DFT results

MnHg2Br6 in No. 162 | DFT-HSE06 | calculated band gap: 2.67 eV
Ga2TeSe in P-6m2, start: r²SCAN | GW (G0W0 from r²SCAN) | calculated band gap: 1.24 eV [experiment: GaTe0.5Se0.5 (alloy, monoclinic, C2/m): band gap 1.8 eV (nanostructure, photoluminescence)]
Co4Fe3Ge in No. 229 | DFT-r2SCAN | calculated band gap: 0.00 eV
InPtCa in No. 62 | r²SCAN+rVV10 | calculated band gap: 0.00 eV